| crystal | symmetry | system | theory | remark | result | measured |
|---|---|---|---|---|---|---|
| ScBiSe2 | R-3m | - | r²SCAN+rVV10 | - | net magnetization 0.00 μB per atom | - |
| β-TeO2 | Pbca | - | r²SCAN | - | atomic volume 15.9 Å³/atom | volume = 15.36 Å³/atom (diffraction) |
| sulvanite-type copper niobium sulfide | - | - | r²SCAN+rVV10 | - | atomic volume 20.1 Å³/atom | volume = 20.80 Å³/atom (294 K, diffraction) |
| calcium disilicide (CaSi2) | I41/amd | - | anisotropic Eliashberg theory in PBEsol | - | critical temperature within the anisotropic Migdal–Eliashberg formalism 0.6 K | superconducting temperature = 1.58 K (α-ThSi2 type, phase made at high pressure) |
| IrK2Se6 | R-3 | - | r²SCAN+rVV10 | - | hyperbolic bandwidth 0.00 eV; C*ab 2; L* colour parameter 60; a* (+ red, − green) -1; CIE b* 1; lowest plasma energy Ep over electric-field directions 1.42 eV | - |
| LuLa4 | Immm | - | r²SCAN | - | atomic volume 35.4 Å³/atom | - |
| orthorhombic bismuth orthoniobate | - | - | r²SCAN | without LO-TO splitting | highest Γ-point phonon frequency 882 cm-1 | highest zone-centre phonon = 894 cm⁻¹ (powder, Raman scattering at room temperature) |
| NaBCl4 | I41/a | - | r²SCAN+rVV10 | - | mass per unit volume 2.16 g/cm^3; energy of cohesion 3.56 eV atom⁻¹ | - |
| WTaTe4 | Pm | wavelength: 633, thickness: 10 | r²SCAN | - | lowest plasma energy Ep over electric-field directions 0.78 eV; R at 633 nm 40 %; plasmonic quality factor −ε1/ε2 at 633 nm 0.00; L* colour parameter 69; a* (+ red, − green) 2; CIE b* -2 | - |
| RhBaNaH6 | F-43m | - | HSE | - | calculated energy gap 4.37 eV | - |
| elpasolite AlKCs2F6 | Fm-3m | - | HSE | - | calculated minimum direct band gap 9.20 eV | - |
| monoclinic tungstia | P21/c | - | r²SCAN | - | mass per unit volume 7.18 g/cm^3; decomposition energy (negative if stable) -48 meV atom⁻¹; energy of cohesion 6.44 eV atom⁻¹ | density = 7.2 g/cm³ (monoclinic), cohesive energy = 2439.8 kJ/mol (standard enthalpy of atomisation at 298 K) |
| HgZr2N | P63/mmc | - | PBEsol, fully quasi-harmonic | - | average linear CTE at 300 K from full quasi-harmonic PBEsol calculations 7.9 ppm/°C | - |
| Pt3SrP | P4/nmm | - | r²SCAN | - | frequency of the highest optical mode at q = 0 neglecting LO–TO splitting 429 cm-1; lowest optic-mode frequency ω_opt,min 9 cm-1; in-phase vibration frequency of Sr and its periodic replicas 134 cm-1 | - |
| SnSi2N4 | Fd-3m | - | r²SCAN | - | net magnetization 0.00 μB per atom | - |
| CuTl3I4 | I-43m | - | r²SCAN+rVV10 | - | εs 16.0 | - |
| Hg2PbI6 | P1 | - | optB86b-vdW | - | formation energy per atom -0.35 eV atom⁻¹ | - |
| Ga3Ca | I41/amd | - | r²SCAN+rVV10 | - | net magnetization 0.00 μB per atom | - |
| CaMgNiH4 | P213 | - | r²SCAN+rVV10, without spin-orbit coupling | - | CBM effective mass 2.56 m0 | - |
| TaScCa2O6 | R3 | temperature: 300, grain: 20 | Boltzmann equation in r²SCAN | - | r2SCAN BTE lattice thermal conductivity at 300 K, averaged over x, y and z 5.49 W/(m·K); lowest principal lattice thermal conductivity at 300 K from the phonon Boltzmann equation with r2SCAN force constants 5.01 W/(m·K); max-to-min anisotropy ratio of the phonon thermal conductivity at 300 K from r²SCAN BTE calculations 1.14; average phonon broadening relative to mode frequency at 300 K from the BTE with the r2SCAN functional 2.4 %; wave-like tunneling fraction of the lattice thermal conductivity at 300 K from the Boltzmann transport equation with r2SCAN 8 %; orientationally averaged lattice thermal conductivity κ_lat for 20 nm grains at 300 K from the Boltzmann transport equation with r2SCAN 2.39 W/(m·K) | - |
| Be2Sc3Si2As | P-6m2 | - | r²SCAN+rVV10 | - | atomic volume 16.5 Å³/atom | - |
| SnBrF | Pnma | - | r²SCAN+rVV10 | - | atomic volume 26.8 Å³/atom | - |
| SrAuGe | P-6m2 | - | r²SCAN | - | electron-phonon resistivity at 300 K 31.1 μΩ cm | - |
| Al6NaGe | Cmcm | wavelength: 633, thickness: 10 | r²SCAN+rVV10, from the optical spectrum | - | intraband plasma frequency 6.30 eV | - |
| LuNa3F6 | P21/c | - | r²SCAN | - | atomic volume 12.1 Å³/atom | - |
| LaCd2I7 | C2/m | - | HSE06+D3 | - | net magnetization 0.00 μB per atom | - |
| tantalum tetratelluride (TaTe4) | P4/mcc | - | r²SCAN | - | current spin polarisation (positive for majority spin) 0.0 %; ħω_p (minimum over directions) 1.98 eV; maximum directional plasma frequency ωp,max 2.99 eV; ρλ 42.0 10⁻¹⁶ Ω m²; best-axis ρλ product 23.1 10⁻¹⁶ Ω m²; ρλ along the worst axis 71.0 10⁻¹⁶ Ω m² | - |
| Tl3Mg | Pm-3m | - | isotropic Eliashberg theory in PBEsol | - | isotropic Migdal–Eliashberg critical temperature 3.3 K | - |
| Au8Y | I4/mmm | - | r²SCAN | - | formation energy per atom -0.29 eV atom⁻¹ | - |
| paraelectric antimony sulphoiodide | - | - | HSE | - | calculated energy gap 2.20 eV | band gap = 1.89 eV (paraelectric orthorhombic Pnma, single crystal, 300 K, optical absorption spectroscopy) |
| Ni3Ta2 | P4/nmm | - | r²SCAN+rVV10 | - | current spin polarisation (positive for majority spin) 0.0 %; rms electron velocity at the Fermi level 4.23 10⁵ m/s; ħω_p (minimum over directions) 2.31 eV; ρλ 14.6 10⁻¹⁶ Ω m²; best-axis ρλ product 11.2 10⁻¹⁶ Ω m²; ρλ along the worst axis 36.3 10⁻¹⁶ Ω m² | - |
| PdNa18O8 | P-31m | - | r²SCAN | - | net magnetization 0.00 μB per atom | - |